Q: What does PET-OMat-S (machine-learned potential) give for LaCoSi2 (Cmcm)?
A: The enthalpy of formation is -0.73 eV/atom.

Q: What does WC give for Na2SnCl6 (Fm-3m) (remark: doubtful)?
A: The reciprocal of the direction-averaged inverse hole effective mass is 1.257 m_0.

Task: estimate the r2SCAN+rVV10 result for Sn3Te (P4/mmm) (remark: doubtful).
Answer: density of states N(E) averaged over approximately EF ± 0.2 eV 0.446 states/eV per atom and Fermi velocity averaged over the Fermi surface 8.151 10⁵ m/s

Task: estimate the PBEsol+DMFT result for VWZn (P3m1).
Answer: maximum dynamically screened moment of a d shell in the paramagnetic state 0.268 μB, largest instantaneous d-electron local moment 1.883 μB and quasiparticle mass renormalization 1.197

Task: estimate the hybrid DFT (HSE06) result for C3Si (Pmma) (biaxial ε∥ = +3%, (001) plane).
Answer: calculated direct band gap 1.679 eV, E_strained − E_unstrained 27.53 meV per atom and direction-averaged in-plane stress σip (positive for tension) 17.83 GPa

Task: estimate the WC result for Au5Bi (P2/m).
Answer: density of states N(E) averaged over approximately EF ± 0.2 eV 0.325 states/eV per atom

Task: estimate the HSE06+D3(BJ) result for orpiment (arsenic trisulfide).
Answer: calculated direct band gap 2.975 eV
Experiment gives As2S3 (phase not stated) a smallest direct gap of 2.8 eV (single crystal, absorption).

Q: What does vdW-DF3-opt2 give for Sc3RhCo2Ge3 (Amm2)?
A: The density of states N(E) averaged over approximately EF ± 0.2 eV is 0.497 states/eV per atom.

Q: What does MACE-MPA-0 (machine-learned potential) give for VCu7 (Fm-3m)?
A: The lowest optical phonon frequency at Γ (imaginary shown as negative) is 86.73 cm^-1.

Q: What does GAM give for β-manganese pyrovanadate (C2/m)?
A: The max. atomic spin moment ms is 4.514 μB.
Experimentally, Mn2V2O7 (alpha, triclinic, P-1) has an ordered moment of 5.19 μB (single crystal, for Mn, 4 K, single-crystal neutron diffraction refinement).

Task: estimate the DFT-PBEsol result for PtHg7 (Fm-3m).
Answer: enthalpy of formation 0.13 eV/atom

Task: estimate the PET-OMat-S (machine-learned potential) result for CoNiCu6 (P4/mmm).
Answer: enthalpy of formation 0.09 eV/atom

Task: estimate the SevenNet-0 (machine-learned potential) result for LiOsSb2O6 (R3) (remark: without LO-TO splitting).
Answer: highest optical phonon frequency at Γ 610 cm^-1

Task: estimate the PET-OMat-S (machine-learned potential) result for TiCo4Ge3 (I4/mmm) (+2.4% biaxial strain in the (001) plane).
Answer: E_strained − E_unstrained 6.801 meV per atom and direction-averaged in-plane stress σip (positive for tension) 3.961 GPa

Task: estimate the DFT (r2SCAN) result for Au4Ag2Sn3 (C2/m) (remark: without LO-TO splitting).
Answer: highest optical phonon frequency at Γ 157 cm^-1

Q: What does DD-r2SCANH give for BaGa4O7 (Pmn21)?
A: The calculated direct band gap is 6.117 eV.